According to PBEsol, YCu2Er [Fm-3m] has a ρ of 8.012 g cm⁻³, a ⟨d_NN⟩ of 2.955 angstrom, a length of lattice vector a of 6.824 angstrom and an average of the 8 shortest interatomic distances from the Er site of 2.955 angstrom. According to PBEsol, marcasite-type iron diselenide [Pnnm] has a ρ of 7.435 g cm⁻³, a ⟨d_NN⟩ of 2.330 angstrom, a length of lattice vector a of 4.726 angstrom, a lattice parameter b of 5.694 angstrom, a unit cell dimension c of 3.549 angstrom and an average of the 4 shortest interatomic distances from the Se site of 2.395 angstrom. When it is measured, the density is 7.07 g/cm³ (ferroselite, calculated from unit cell, X-ray density) and a = 4.789, b = 5.777, c = 3.579 Å (148 K, diffraction, on the paper's own axes).